- SnSi$_5$C$_3$Ge$_3$ in P3m1: r2SCAN formation energy per atom 0.3 eV/atom
- AuSn in Cmmm: PET-MAD-S 1.6 (machine-learned potential) (remark: doubtful) formation energy per atom 0.1 eV/atom [measured: AuSn (P63/mmc): formation enthalpy -30.5 kJ/mol (at 273 K, by metal solution calorimetry)]
- MgHf$_5$ in P$\bar{6}$2m: OFR2 formation energy per atom 0.1 eV/atom
- monoclinic YBiCu2Te4 in P2/m: WC (remark: doubtful: it includes the strain energy of another functional's geometry) formation energy per atom -0.4 eV/atom
- RbCuSi$_2$ in P4$_2$/mmc: PBEsol (remark: doubtful: it relaxed to a cell whose proportions differ from the given one's by over 8%) formation energy per atom 0.7 eV/atom
- ScCuZnAl in F$\bar{4}$3m: PBEsol formation energy per atom -0.4 eV/atom
- Hf2TaWNi2Si6 in Cm: HSE06 (remark: doubtful: it includes the strain energy of another functional's geometry) formation energy per atom -0.4 eV/atom
- CdMgSSe in Pmm2: r2SCAN (remark: doubtful: it includes the strain energy of another functional's geometry) formation energy per atom -1.2 eV/atom